CaSn(H2PO2)6 (R-3): calculated and measured properties

Volume
- lab: 12.52 Å³/atom (100 K, diffraction)
- calculated, r2SCAN+rVV10: 11.9 Å³/atom